First-principles data

Q: What does PBE give for Fe2Co7Ni (space group P3m1, no. 156) ((0001) plane strained biaxially by +1.5%)?
A: The V/N is 11 Å³ per atom.

Q: What does GFN1-xTB (tight binding) give for 6H-SiC (space group P63mc) (+3% biaxial strain in the (0001) plane)?
A: The V/N is 12 Å³ per atom.
In experiments on unstrained SiC (6-layer polytype, P63mc), the volume is 10.36 Å³/atom (diffraction).

Task: estimate the SevenNet-l3i5 (machine-learned potential) result for α-Ta5Si3 (space group I4/mcm) (-0.5% biaxial strain in the (001) plane).
Answer: ΔE vs. the undeformed cell 0.713 meV per atom and half-trace of the in-plane stress tensor (compression negative) -1.450 GPa

Q: What does PET-OMAD-S+D3(BJ) (machine-learned potential) give for K3As (space group P63/mmc, no. 194)?
A: The V/N is 34 Å³ per atom.
As measured, K3As (P63/mmc) has a volume of 36.99 Å³/atom (diffraction).

Task: estimate the PBE result for SnGeSi2O8 (space group P3, no. 143) ((0001) plane strained biaxially by +2.4%).
Answer: electron band mass 0.66 m₀

Task: estimate the r2SCAN result for ordered Si0.125Ge0.875 (space group Cm, no. 8) (at 4 GPa).
Answer: calculated band gap 0.3 eV

Q: What does RPBE give for ZnO (space group F-43m, no. 216) ((111) plane strained biaxially by +1%)?
A: The ΔE vs. the undeformed cell is 1.661 meV per atom and the half-trace of the in-plane stress tensor (compression negative) is 2.160 GPa.

Task: estimate the PBEsol result for Nb7CrN8 (space group P-3m1, no. 164).
Answer: V/N 10 Å³ per atom

Task: estimate the PBEsol result for a nanosheet of ordered Mo0.25W0.75Se2.
Answer: mean nearest-neighbour (NN) spacing 2.521 angstrom, geometric thickness (center to center of the outermost atoms) 3.342 angstrom, unit-cell parameter a 6.543 angstrom and mean distance d_avg of the 3 nearest atoms from the Se site 2.522 angstrom

Q: What does PBEsol give for ordered Ga1.5Al0.5O3 (space group Cm, no. 8) (+2% uniaxial deformation along [010], cell otherwise fixed)?
A: The electron band mass is 0.26 m₀.

Task: estimate the PBE+D3(BJ) result for W3ReS4Se4 (space group P3m1, no. 156).
Answer: density of states within about 0.4 eV of the Fermi energy 0.235 states/eV per atom

Task: estimate the PBEsol0 result for ordered Mg0.25Zn0.75O (space group P3m1, no. 156) (+4.5% uniaxial deformation along [0001], cell otherwise fixed).
Answer: calculated band gap 3.4 eV
Measurements on Mg0.25Zn0.75O (alloy, P63mc) find a band gap of 3.83 eV (film, optical absorption).

Q: What does PBE give for RbLiTa2O6 (space group Pmm2)?
A: The calculated density is 6.916 g/cm^3, the mean nearest-neighbour (NN) spacing is 2.032 angstrom, the unit-cell parameter a is 4.021 angstrom, the length of lattice vector b is 8.022 angstrom, the unit cell dimension c is 4.096 angstrom and the mean distance d_avg of the 12 nearest atoms from the Rb site is 2.891 angstrom.

Q: What does PBEsol give for LiZnSn2 (space group P-3m1)?
A: The E_f is -0.1 eV per atom.

Q: What does r2SCAN give for orthorhombic CaTiO3 (space group Pnma)?
A: The V/N is 11 Å³ per atom.
In experiments on it, the volume is 11.18 Å³/atom (diffraction).

Task: estimate the LDA result for a nanosheet of WTiSe3Te.
Answer: calculated band gap 0.0 eV